the Ti₂CrN₃ (010) surface (Immm) (4.2 Å film) was studied in PBE, where its net magnetization equals 0.43 Bohr magnetons per atom.

the Heusler CrFe₂Al (110) surface (5.9 Å film) was studied in PBEsol (remark: doubtful), where its net magnetization equals 0.36 Bohr magnetons per atom.

the MgNiF₄ (100) surface (Cmmm) (9.9 Å film) was studied in PBE, where its net magnetization equals 0.33 Bohr magnetons per atom.

Experiment gives Fe0.75Co0.25 (alloy, Im-3m) a saturation moment per atom of 2.45 μB (magnetization). Within PBE, Fe₃Co (Cmmm) is found to have a net magnetization of 2.30 Bohr magnetons per atom.

the monoclinic sodium nickel oxide (100) surface (7.5 Å film) was studied in HSE03, where its net magnetization equals 0.25 Bohr magnetons per atom.

Within PBEsol, the CoFe (010) surface (P2₁/m) (11.8 Å film) is found to have a net magnetization of 2.20 Bohr magnetons per atom.

Within PBEsol, the Cu2Sb-type manganese aluminum germanide (001) surface (5.8 Å film) is found to have a net magnetization of 0.77 Bohr magnetons per atom.

Within PBE, a (010) thin film of FeNiB₂ (about 7 Å thick (on the ordered crystal's own axes), with Co for the outermost Fe) is found to have a net magnetization of 0.19 Bohr magnetons per atom.

MnFeSb (P6̄2m) was studied in r2SCAN, where its net magnetization equals 1.88 Bohr magnetons per atom.